compound & space group & system & theory & remark & result & experiment \\
\hline
ordered Sc$_{0.6}$In$_{0.4}$N & #71 & - & PET-MAD-S 1.6 (machine-learned potential) & - & bulk modulus 191 GPa & - \\
ordered CsCl$_{0.5}$I$_{0.5}$ & #123 & - & PET-OMAD-S (machine-learned potential) & - & atomic volume 49.3 Å³/atom & - \\
Pd3Pt3SiGe2 & Pm & - & DFT-PBEsol & - & density 13.46 g/cc; average nearest-neighbour interatomic distance 2.466 angstrom; lattice constant a 6.493 angstrom; cell length b 3.575 angstrom; cell length c 6.566 angstrom; ∠(a, c) of the conventional cell 119.3 ° & - \\
Ge3Si & R3m & Al substituting for Si, 1 in 7 & DFT-PBEsol & doubtful & substitutional energy 0.40 eV & - \\
rock-salt PbTe(001) surface & #225 & 9.6 Å thick layer & DFT (LDA) & - & E$_{vac}$ − E$_{CBM}$ 3.95 eV & PbTe (Fm-3m): electron affinity 4.6 eV (photoemission) \\
InGaAlP$_3$(010) surface & #44 & 6.0 Å thick layer & HSE06@PBE & - & calculated direct band gap 1.509 eV & - \\
ordered Cd$_{0.4}$Zn$_{0.6}$O & #160 & Al on the Zn site (site 1 of 3), substituted fraction x = 1/9 & DFT-PBE & - & lattice constant a 3.365 angstrom; cell length c 42.64 angstrom; average distance from the dopant site to its 4 nearest neighbors 1.833 angstrom; ΔV/V (per-atom volumes) -0.782 % & - \\
ZnSnS$_2$ & #160 & nanosheet, 1L nanosheet & DFT (LDA) & doubtful & E$_{vac}$ − E$_{CBM}$ 4.47 eV & - \\
GaAlNAs(11$\bar{2}$0) surface & #156 & 3.5 Å thick layer & DFT (LDA) & - & IP 5.43 eV & - \\
Si2N2O & Cmc21 & neutral Si vacancy, 30-atom cell, from the pure elements & DFT-PBEsol & - & ΔE$_f$ 13.23 eV & - \\
Ti3Mo3C4Si2 & P3m1 & Hf substituting for Mo (site 2 of 3), 16.7% Hf & DFT-PBEsol & - & lattice constant a 3.067 angstrom; cell length c 17.50 angstrom; average distance from the dopant site to its 3 nearest neighbors 2.193 angstrom; ΔV/V (per-atom volumes) 1.806 % & - \\
ordered Ga$_{0.75}$Al$_{0.25}$N & #65 & C on the N site (next to 1 Al and 5 Ga), x_C = 6.25% & DFT-PBE & - & lattice constant a 5.975 angstrom; cell length b 8.503 angstrom; cell length c 2.995 angstrom; average distance from the dopant site to its 6 nearest neighbors 2.117 angstrom; ΔV/V (per-atom volumes) 0.865 % & - \\
InBNSb & #156 & - & PET-OMAD-S (machine-learned potential) & - & elastic constant C$_{44}$ 23.05 GPa; Voigt-Reuss-Hill Poisson ratio ν$_{VRH}$ 0.310; v$_L$ (polycrystal) 4.875 km/s; transverse elastic wave velocity in the polycrystal 2.559 km/s; elastic Debye temperature θ$_D$ 331.1 K & - \\
ordered SnS$_{0.5}$Se$_{1.5}$ & #11 & nanosheet, 1L nanosheet & PBEsol+D3(BJ) & doubtful & electron effective mass m* 0.32 m₀ & - \\
MgO & Fm-3m & - & PW91 & - & atomic volume 9.6 Å³/atom & volume 9.34 Å³/atom (300 K, diffraction) \\
GeSi$_2$C$_2$Sn(100) surface & #119 & 5.2 Å thick layer & WC & doubtful & electronic DOS in a window of about ±0.2 eV centered on the Fermi energy 0.478 states/eV per atom & - \\